{"compound": "boron triiodide (BI₃)", "space_group": "No. 176", "method": "PET-OMat-S+D3(BJ) (machine-learned potential)", "atomic volume [Å3/atom]": 38, "measured": "volume 38.96 Å³/atom (diffraction)"}